| compound | symmetry | case | theory | remark | result | experimental value |
|---|---|---|---|---|---|---|
| Zn3Cd2MgTe6 | Cm, monoclinic | -2.25% (010) biaxial strain, out-of-plane dimension fixed | GW (G₀W₀@r²SCAN) | - | calculated smallest direct gap 2.196 eV | - |
| neptunium trichloride | P6_3/m, hexagonal | - | PBEsol | - | volume 24 Å³/atom | volume = 25.36 Å³/atom (diffraction) |
| Ag4La5Si | P4/mmm, tetragonal | - | PBEsol | - | volume 26 Å³/atom | - |
| FeMgCl6 | R-3, rhombohedral | - | PBEsol | doubtful | formation energy -1.0 eV/atom | - |
| Bi2Si3S9 | P6_3/m, hexagonal | - | rev-vdW-DF2 | - | formation energy -0.5 eV/atom | - |
| Sn2CuNiPd4 | Pmmm, orthorhombic | - | MACE-MPA-0 (machine-learned potential) | - | bulk modulus 134 GPa | - |
| YAB (Al3YB4O12) | R32, rhombohedral | under an applied pressure of 12 GPa | HSE12s | - | calculated band gap 7.9 eV | Al3YB4O12 (R32) at ambient pressure: optical gap = 7.29 eV (vacuum-ultraviolet transmission cutoff) |
| BaSrGe4 | P2/m | - | PBEsol | - | formation energy -0.5 eV/atom | - |
| CoAg4 | Ibam, orthorhombic | under uniaxial strain of +0.75% in the [100] direction | PBEsol+DMFT | - | largest lasting moment of a d shell in the paramagnet 1.406 μB; largest instantaneous moment of a d shell 1.742 μB; mass enhancement of the quasiparticles 5.060 | - |
| PtZrGe | Pnma, orthorhombic | -1% equibiaxial strain in (001) | r²SCAN | - | lattice constant a 6.627 Å; lattice constant b 3.948 Å; lattice constant c 7.758 Å; density 11.74 g/cm³; mean distance to the nearest neighbour 2.613 Å; shortest distance from Ge to its first shell of neighbours 2.537 Å | PtZrGe (Pnma): a = 6.658, b = 3.975, c = 7.665 Å (295 K, diffraction, on the paper's own axes) |
| Ti2TaC | P63/mmc | at 20 GPa | HSE03 | - | calculated band gap 0.0 eV | - |
| In4AlP4As | R3m | +2% biaxial strain in the (11-20) plane | HSE06 | - | lattice constant a 4.187 Å; lattice constant c 51.78 Å; density 4.414 g/cm³; mean distance to the nearest neighbour 2.523 Å; shortest distance from In to its first shell of neighbours 2.556 Å; longest distance from In to its first shell of neighbours 2.668 Å | - |
| manganese hexafluorotitanate | Fm-3m, cubic | - | PBEsol | doubtful: the differences between the cells may be largely numerical noise or rounding | orbital moment of the most magnetic element 0.000 μB | - |
| C7H10O5 | P2_1, monoclinic | under an applied pressure of 3 GPa | DD-r²SCANH | - | calculated band gap 8.6 eV | - |
| CdPd2Zn | Fm-3m | - | r²SCAN | - | formation energy -0.5 eV/atom | - |
| ZnSiSbP | I2_12_12_1, orthorhombic | - | PBEsol | - | density 4.513 g/cm³; mean distance to the nearest neighbour 2.389 Å; lattice constant a 5.630 Å; lattice constant b 5.727 Å; lattice constant c 11.24 Å; mean distance from the P site to its 4 nearest neighbours 2.353 Å | - |